Within SevenNet-l3i5 (machine-learned potential), CuNi3Ag2Sn2 intermetallic (Pmm2, No. 25) is found to have a shear modulus (VRH average) of 27.98 GPa, an E_Hill of 77.97 GPa, a ν (Hill average) of 0.394, a polycrystalline P-wave velocity of 4.098 km s⁻¹, a transverse sound velocity vt of the polycrystalline aggregate of 1.717 km s⁻¹ and a ΘD (elastic) of 233.7 K.
GeSi8C (Imm2) was studied in PET-OMAD-S (machine-learned potential), where its shear modulus (VRH average) equals 57.00 GPa, its E_Hill equals 143.5 GPa, its ν (Hill average) equals 0.258, its theoretical Vickers hardness (Hv, empirical model) equals 8.607 GPa, its polycrystalline P-wave velocity equals 7.820 km s⁻¹ and its transverse sound velocity vt of the polycrystalline aggregate equals 4.464 km s⁻¹.
GeMgO3 (R32, No. 155) was studied in PBEsol, where its shear modulus (VRH average) equals 103.0 GPa, its E_Hill equals 260.6 GPa, its elastic constant C11 equals 323.2 GPa, its elastic constant C12 equals 130.8 GPa and its elastic constant C13 equals 101.3 GPa.
O7PSc3 (R3m, No. 160) was studied in MACE-MPA-0 (machine-learned potential), where its shear modulus (VRH average) equals 34.02 GPa, its E_Hill equals 92.70 GPa, its elastic constant C11 equals 137.2 GPa, its elastic constant C12 equals 91.40 GPa, its elastic constant C13 equals 94.42 GPa and its elastic constant C33 equals 188.9 GPa.
MoAg intermetallic (Cmmm, No. 65) was studied in PET-OMat-S (machine-learned potential), where its shear modulus (VRH average) equals 45.39 GPa, its E_Hill equals 124.6 GPa, its ν (Hill average) equals 0.372, its polycrystalline P-wave velocity equals 4.643 km s⁻¹, its transverse sound velocity vt of the polycrystalline aggregate equals 2.095 km s⁻¹ and its ΘD (elastic) equals 277.0 K.
Within GFN1-xTB (tight binding), rock-salt AsGa (Fm-3m, No. 225) is found to have a shear modulus (VRH average) of 21.50 GPa, an E_Hill of 58.34 GPa, a ΔE relative to the ZB phase of 213.9 meV atom⁻¹, a ν (Hill average) of 0.357, a polycrystalline P-wave velocity of 3.978 km s⁻¹ and a transverse sound velocity vt of the polycrystalline aggregate of 1.876 km s⁻¹. As measured, AsGa (F-43m) has a shear modulus of 48.7 GPa, a longitudinal speed of sound of 5.24 km/s and a transverse speed of sound of 3.35 km/s (single crystal, 300 K, piezoelectrically active shear mode). As measured, AsGa (sphalerite, F-43m) has a Poisson's ratio of 0.29. As measured, AsGa (zincblende, F-43m) has a Young's modulus of 120 GPa.
Within MACE-MPA-0 (machine-learned potential), BaZrAl8 intermetallic (C2/m, No. 12) is found to have a shear modulus (VRH average) of 27.03 GPa, an E_Hill of 71.11 GPa, a ν (Hill average) of 0.315, a polycrystalline P-wave velocity of 5.311 km s⁻¹, a transverse sound velocity vt of the polycrystalline aggregate of 2.757 km s⁻¹ and a ΘD (elastic) of 334.3 K.
Within PBE, mercury zinc selenide (HgZnSe2) (P63mc, No. 186) (remark: doubtful) is found to have a shear modulus (VRH average) of 17.27 GPa, an E_Hill of 46.20 GPa, an elastic constant C11 of 68.10 GPa, an elastic constant C12 of 38.51 GPa, an elastic constant C13 of 31.89 GPa and an elastic constant C33 of 87.84 GPa.
zirconium ruthenium nickel silicide (ZrRuNiSi2) (I-4m2, No. 119) was studied in MACE-MPA-0 (machine-learned potential), where its shear modulus (VRH average) equals 83.29 GPa, its E_Hill equals 218.9 GPa, its elastic constant C11 equals 273.4 GPa, its elastic constant C12 equals 128.9 GPa, its elastic constant C13 equals 164.1 GPa and its elastic constant C33 equals 323.6 GPa.
Within Stillinger-Weber (force field), Zn2Hg2SeTe3 (Pmm2) is found to have a shear modulus (VRH average) of 17.92 GPa and an E_Hill of 48.04 GPa.
Within SevenNet-l3i5+D3(BJ) (machine-learned potential), barium aluminum tantalum oxide (Ba2AlTaO6) (P4/mmm, No. 123) is found to have a shear modulus (VRH average) of 101.8 GPa, an E_Hill of 251.3 GPa, an elastic constant C11 of 305.6 GPa, an elastic constant C12 of 102.0 GPa, an elastic constant C13 of 103.2 GPa and an elastic constant C33 of 210.4 GPa.
Within SevenNet-0 (machine-learned potential), MgZnGe2O6 (R3) (on the lattice of MgZnSn2O6) is found to have a shear modulus (VRH average) of 38.11 GPa, an E_Hill of 94.95 GPa, an elastic constant C11 of 177.0 GPa, an elastic constant C12 of 82.39 GPa, an elastic constant C13 of 6.29 GPa and an elastic constant C33 of 85.42 GPa.
Within PET-OMat-S (machine-learned potential), RuNi2Al6 intermetallic (P-3m1, No. 164) is found to have a shear modulus (VRH average) of 35.82 GPa, an E_Hill of 97.21 GPa, an elastic constant C11 of 163.4 GPa, an elastic constant C12 of 88.14 GPa, an elastic constant C13 of 87.97 GPa and an elastic constant C33 of 162.4 GPa.
Within PET-MAD-S 1.6 (machine-learned potential), SrIrCd4 (Pmma) is found to have a shear modulus (VRH average) of 18.94 GPa and an E_Hill of 50.58 GPa.
Within Stillinger-Weber (force field), Cd2S3SeZn2 (R3m, No. 160) is found to have a shear modulus (VRH average) of 35.48 GPa, an E_Hill of 91.99 GPa, an elastic constant C11 of 128.0 GPa, an elastic constant C12 of 50.20 GPa, an elastic constant C13 of 47.94 GPa and an elastic constant C33 of 129.9 GPa.
Within MACE-MPA-0+D3(BJ) (machine-learned potential), Ti2N2ClBr (Pmm2) is found to have a shear modulus (VRH average) of 31.90 GPa, an E_Hill of 77.69 GPa and a ν (Hill average) of 0.218.
copper chromium vanadium sulfide (CuCr4VS8) (F-43m, No. 216) was studied in SevenNet-l3i5 (machine-learned potential) (remark: not the ground state), where its shear modulus (VRH average) equals 34.51 GPa, its E_Hill equals 91.76 GPa, its elastic constant C11 equals 132.8 GPa, its elastic constant C12 equals 68.08 GPa, its elastic constant C44 equals 36.04 GPa and its ν (Hill average) equals 0.329.
Hf3Pt2Si3 (Cmcm) was studied in SevenNet-0 (machine-learned potential), where its shear modulus (VRH average) equals 36.07 GPa, its E_Hill equals 100.8 GPa, its ν (Hill average) equals 0.397, its polycrystalline P-wave velocity equals 4.130 km s⁻¹, its transverse sound velocity vt of the polycrystalline aggregate equals 1.707 km s⁻¹ and its ΘD (elastic) equals 223.9 K.
stishovite (SiO2) (P42/mnm) was studied in PET-OMAD-S (machine-learned potential), where its shear modulus (VRH average) equals 202.7 GPa, its E_Hill equals 490.3 GPa, its elastic constant C11 equals 399.6 GPa, its elastic constant C12 equals 192.4 GPa, its elastic constant C13 equals 179.9 GPa and its elastic constant C33 equals 686.9 GPa. In experiments on it, the shear modulus is 220.3 GPa (stishovite), the Young's modulus is 536.16 GPa (stishovite, 298 K, isotropic aggregate average from single-crystal elastic constants), the C11 is 453 GPa (stishovite (rutile structure), 298 K), the C12 is 211 GPa (stishovite (rutile structure), 298 K), the C13 is 203 GPa (stishovite (rutile structure), 298 K) and the C33 is 762 GPa (single crystal, Brillouin scattering).
Within PBEsol, TiCo (Pm-3m) (remark: not the ground state; doubtful) is found to have a shear modulus (VRH average) of 52.61 GPa, an E_Hill of 143.6 GPa, a ν (Hill average) of 0.364, a polycrystalline P-wave velocity of 5.936 km s⁻¹, a transverse sound velocity vt of the polycrystalline aggregate of 2.741 km s⁻¹ and a ΘD (elastic) of 394.4 K. Measurements on it find a shear modulus of 54 GPa, a Young's modulus of 143 GPa and a Debye temperature of 400 K (from elastic constants, quoted from Siethoff).
diamond (C) was studied in PBEsol, where its shear modulus (VRH average) equals 528.6 GPa, its E_Hill equals 1139 GPa, its elastic constant C11 equals 1069 GPa, its elastic constant C12 equals 138.9 GPa and its elastic constant C44 equals 575.8 GPa. Experimentally, it has a shear modulus of 533.4 GPa (diamond, isotropic average), a Young's modulus of 1141 GPa (diamond, indenter tip), a C11 of 1040 GPa (diamond), a C12 of 125 GPa (cubic, single crystal) and a C44 of 550 GPa (diamond).
Within PET-OMat-S (machine-learned potential), MgCo6Sn6 (P6/mmm) is found to have a shear modulus (VRH average) of 49.70 GPa, an E_Hill of 131.3 GPa, an elastic constant C11 of 194.5 GPa, an elastic constant C12 of 79.27 GPa, an elastic constant C13 of 68.50 GPa and an elastic constant C33 of 294.5 GPa.
scandium yttrium aluminum nitride (ScY2Al2N5) (R3m, No. 160) was studied in SevenNet-l3i5 (machine-learned potential), where its shear modulus (VRH average) equals 42.01 GPa, its E_Hill equals 114.7 GPa, its elastic constant C11 equals 215.7 GPa, its elastic constant C12 equals 95.04 GPa, its elastic constant C13 equals 93.52 GPa and its elastic constant C33 equals 285.4 GPa.
Within PET-OMat-S (machine-learned potential), cadmium gallium nitride (Cd3GaN) (Pm-3m, No. 221) is found to have a shear modulus (VRH average) of 9.48 GPa, an E_Hill of 27.11 GPa, an elastic constant C11 of 76.21 GPa, an elastic constant C12 of 57.99 GPa, an elastic constant C44 of 9.74 GPa and a ν (Hill average) of 0.429.